Calculated properties

wurtz-stannite Ag2CdSiS4, gallium dopant on a cadmium site, 1 out of 4 / HSE06 / calculated maximum bandgap in the neighbourhood of the Fermi energy 1.102 eV / calculated highest occupied to lowest unoccupied eigenvalue gap 0.409 eV / net spin magnetization integrated over the cell 1 μB / largest atomic spin magnetic moment 0.254 μB [expt.: undoped Ag2CdSiS4 (Pmn21): band gap = 2.56 eV (powder, diffuse reflectance)]
K2CaSnO4 (potassium calcium tin oxide) (P2/m), neutral potassium vacancy (site 2 of 2), 32-atom supercell / ωB97X (remark: doubtful: the moment doesn't fit the electron count, so bands are partly filled on this k-mesh) / calculated maximum bandgap in the neighbourhood of the Fermi energy 4.752 eV / calculated highest occupied to lowest unoccupied eigenvalue gap 0.000 eV / net spin magnetization integrated over the cell 0.750 μB / largest atomic spin magnetic moment 0.135 μB
CaLaFeSnO6 (Pc), Cl substituting for O (site 6 of 6), 1 in 24 / HSE06 (remark: not the ground state; doubtful) / calculated maximum bandgap in the neighbourhood of the Fermi energy 1.495 eV
AcScO3 (actinium scandium oxide) (R-3c) / PBEsol / calculated maximum bandgap in the neighbourhood of the Fermi energy 3.987 eV / calculated highest occupied to lowest unoccupied eigenvalue gap 3.987 eV
Ga4AsSb3 (Cm) / HSEsol / calculated maximum bandgap in the neighbourhood of the Fermi energy 0.776 eV / calculated highest occupied to lowest unoccupied eigenvalue gap 0.776 eV [expt.: GaAs0.25Sb0.75 (alloy, F-43m): band gap = 0.68 eV (polycrystal, 300 K, optical)]
AuI (C2/m), neutral I vacancy, 32-atom cell / HSE06+D3(BJ) / calculated maximum bandgap in the neighbourhood of the Fermi energy 1.602 eV / calculated highest occupied to lowest unoccupied eigenvalue gap 0.000 eV
AlN (aluminium nitride) (F-43m), cobalt dopant on an aluminum site, 6.25% Co substitution / DD-RSH-CAM (remark: doubtful) / calculated maximum bandgap in the neighbourhood of the Fermi energy 2.948 eV [expt.: undoped AlN (zincblende, F-43m): band gap = 5.4 eV (indirect)]
MgZn5SSe5 (Pm), neutral zinc vacancy (site 1 of 5), 24-atom supercell / LDA / calculated maximum bandgap in the neighbourhood of the Fermi energy 1.430 eV / calculated highest occupied to lowest unoccupied eigenvalue gap 0.000 eV
Mg3Zn4S2Se5 (R3m), neutral zinc vacancy (site 1 of 4), 42-atom supercell / HSE12s (remark: doubtful: the moment doesn't fit the electron count, so bands are partly filled on this k-mesh) / calculated maximum bandgap in the neighbourhood of the Fermi energy 2.259 eV / calculated highest occupied to lowest unoccupied eigenvalue gap 0.000 eV / net spin magnetization integrated over the cell 1 μB / largest atomic spin magnetic moment 0.423 μB
Cu2ZnSiSSe3 (Cm), indium dopant on a zinc site, 1 out of 4 / PBEsol / calculated maximum bandgap in the neighbourhood of the Fermi energy 0.217 eV / calculated highest occupied to lowest unoccupied eigenvalue gap 0.000 eV
CuAs3O8 (C2/m), phosphorus dopant on an arsenic site (6-fold site), 1 out of 12 / HSE06 / calculated maximum bandgap in the neighbourhood of the Fermi energy 1.298 eV / calculated highest occupied to lowest unoccupied eigenvalue gap 1.298 eV
InAl7P6As2 (Cm) / HSE06 / calculated maximum bandgap in the neighbourhood of the Fermi energy 2.110 eV / calculated highest occupied to lowest unoccupied eigenvalue gap 2.110 eV